Calculations on Hf6Mo2WPd3 [Cmmm] with r²SCAN+SOC yield an electronic density of states near the Fermi level (within about 0.4 eV) of 0.655 states/eV per atom. With rVV10, we obtain for ordered Ga0.875Al0.125Te [P3m1] (with the lattice vectors of Ga7AlSe8) an electronic density of states near the Fermi level (within about 0.4 eV) of 0.061 states/eV per atom. With HSE, we obtain for Ti3C2Ge [P63/mmc] ((0001)-plane biaxial strain: -0.8%) an electronic density of states near the Fermi level (within about 0.4 eV) of 0.255 states/eV per atom. As measured, CuWO4 (P-1) has an ordered moment of 0.67 μB (for Cu). Calculations on monoclinic wolframite-type CuWO4 [P2/c] with LDA (remark: not the ground state) yield an electronic density of states near the Fermi level (within about 0.4 eV) of 0.418 states/eV per atom, a spin polarization ratio near the Fermi energy of -25.18 % and a maximum atom-resolved spin moment of 0.463 Bohr magnetons. Calculations on ordered PtSe1.75S0.25 [P3m1] with optB88-vdW yield an electronic density of states near the Fermi level (within about 0.4 eV) of 0.229 states/eV per atom. With r²SCAN, we obtain for ordered Al0.5Ga0.5 [Cm] an electronic density of states near the Fermi level (within about 0.4 eV) of 0.192 states/eV per atom and a highest phonon frequency at q = 0 for the cell used in the calculation of 388.3 cm^-1. Calculations on MoSi5C6 [P3m1] with GFN1-xTB (tight binding) yield an electronic density of states near the Fermi level (within about 0.4 eV) of 0.264 states/eV per atom, an isotropic shear modulus μ (Hill approximation) of 109.7 GPa, a Young's modulus (Voigt–Reuss–Hill average) of 272.9 GPa, an elastic tensor component C11 of 350.9 GPa, an elastic tensor component C12 of 116.8 GPa and an elastic tensor component C13 of 78.19 GPa. With AM05, we obtain for La2ZnHg5Si2 [Amm2] an electronic density of states near the Fermi level (within about 0.4 eV) of 0.340 states/eV per atom. Calculations on Ti2MoC2Si [P3m1] with LDA yield an electronic density of states near the Fermi level (within about 0.4 eV) of 0.421 states/eV per atom. Calculations on Ti2CuHg [P4/mmm] with HSE (remark: doubtful: the cells may be in different spin or electronic states, so their differences needn't come from the stated change) yield an electronic density of states near the Fermi level (within about 0.4 eV) of 0.841 states/eV per atom and a TiHg–TiCu mixing energy (P4/mmm endmembers as reference) of 61.76 meV/atom. With WC, we obtain for Mn2SnNi9 [P-3m1] an electronic density of states near the Fermi level (within about 0.4 eV) of 1.019 states/eV per atom, a spin polarization ratio near the Fermi energy of -3.32 % and a maximum atom-resolved spin moment of 3.343 Bohr magnetons. With r²SCAN, we obtain for ordered Ta0.5Nb0.5Pt [C2/m] an electronic density of states near the Fermi level (within about 0.4 eV) of 0.750 states/eV per atom, a highest phonon frequency at q = 0 for the cell used in the calculation of 223.2 cm^-1 and a NbPt–TaPt mixing energy (Pmma endmembers as reference) of -4.061 meV/atom. With GGA-PBEsol, we obtain for TaW2C2 [C2/m] an electronic density of states near the Fermi level (within about 0.4 eV) of 0.392 states/eV per atom and a highest phonon frequency at q = 0 for the cell used in the calculation of 706.1 cm^-1. With vdW-DF, we obtain for TaAl2W6Ti3 [Imm2] an electronic density of states near the Fermi level (within about 0.4 eV) of 0.810 states/eV per atom. Measurements on unstrained MnB2 (P6/mmm) find an ordered moment of 2.6 μB (for Mn, 77 K). Calculations on AlB2-type MnB2 (strained +1.12% in shear between [0001] and [11-20]) with r²SCAN+rVV10 yield an electronic density of states near the Fermi level (within about 0.4 eV) of 0.143 states/eV per atom and a maximum atom-resolved spin moment of 3.033 Bohr magnetons. With r²SCAN, we obtain for Zr3TaC [Pm-3m] an electronic density of states near the Fermi level (within about 0.4 eV) of 0.919 states/eV per atom. With HSE, we obtain for BaAu2AlGe [F222] an electronic density of states near the Fermi level (within about 0.4 eV) of 0.373 states/eV per atom. Calculations on Fe6Sn3SiGe2 [Immm] with HSE yield an electronic density of states near the Fermi level (within about 0.4 eV) of 0.191 states/eV per atom and a Fe2SnGe–Fe2SnSi mixing energy (Fm-3m endmembers as reference) of 3.417 meV/atom. With r²SCAN, we obtain for Mn4Zn3GaSi4 [Amm2] (with the lattice vectors of Mn4Zn3GaGe4) an electronic density of states near the Fermi level (within about 0.4 eV) of 0.447 states/eV per atom, a spin polarization ratio near the Fermi energy of -15.71 % and a maximum atom-resolved spin moment of 2.648 Bohr magnetons. With HSEsol, we obtain for TiTaCN [P31m] (on the lattice of VTaCN) an electronic density of states near the Fermi level (within about 0.4 eV) of 0.279 states/eV per atom. Calculations on NbV3Ni8 [Immm] with GGA-PBEsol (remark: doubtful: it relaxed to a cell whose proportions differ from the given one's by over 8%) yield an electronic density of states near the Fermi level (within about 0.4 eV) of 0.763 states/eV per atom, a highest phonon frequency at q = 0 for the cell used in the calculation of 288.5 cm^-1 and a NbNi2–VNi2 mixing energy (I4/mmm endmembers as reference) of 11.76 meV/atom. Calculations on TiPd3Si8 [Pm-3m] (with the lattice vectors of NiPd3Si8) with AM05 yield an electronic density of states near the Fermi level (within about 0.4 eV) of 0.408 states/eV per atom. Calculations on HfV2Rh9 [P-3m1] with r²SCAN yield an electronic density of states near the Fermi level (within about 0.4 eV) of 0.672 states/eV per atom, a highest phonon frequency at q = 0 for the cell used in the calculation of 267.1 cm^-1 and a VRh3–HfRh3 mixing energy (Pm-3m endmembers as reference) of 8.368 meV/atom. With LDA, we obtain for TaWSe3S [Pm] an electronic density of states near the Fermi level (within about 0.4 eV) of 0.511 states/eV per atom.